Calculated properties

| Formula | Space group | System | Functional | Remark | Result | experiment |
|---|---|---|---|---|---|---|
| β-iron disilicide | - | -3% biaxial strain in the (010) plane, other dimensions held | GLLB-SC | - | harmonic mean of the directional hole effective masses 0.275 m_e | unstrained FeSi2 (Cmce): hole mass 0.9 m_e (multi-band fit to Udono's measured conductivity) |
| Cs3AlF6 | I4/m | - | rev-vdW-DF2 | doubtful | harmonic mean of the directional hole effective masses 8.265 m_e | - |
| In3Al3P4As2 | P3m1 | +3% biaxial strain in the (0001) plane, other dimensions held | r²SCAN | - | harmonic mean of the directional hole effective masses 0.261 m_e; strain-induced change in total energy 22.48 meV atom⁻¹; average of the two in-plane principal stresses (tension taken as positive) 4.735 GPa | - |
| GaBPAs | Pmm2 | - | r²SCAN | - | harmonic mean of the directional hole effective masses 0.216 m_e | - |